Crystal; Space group; experimental value; Theory; Cell volume per atom [A^3/atom]
NaAgSnTe2; Pnma; -; r2SCAN+rVV10; 28.8
TiRh3In2; Cmmm; -; DFT-r2SCAN; 15.9
MnFe2B; Pnma; -; DFT-r2SCAN; 10.3
Ti3NbC4; Pm-3m; -; DFT-r2SCAN; 10.5
RbNb3O7(O2); C2/m; -; DFT-HSE06; 15.0
BaSr2Ge3O9; P-1; -; DFT-r2SCAN; 15.5
Ga3AlSbAs3; Pmm2; -; DFT-HSE06; 24.3
Sb2Te3; P-3c1; Sb2Te3 (R-3m): volume 31.97 Å³/atom (302 K, diffraction); r2SCAN+D4; 34.5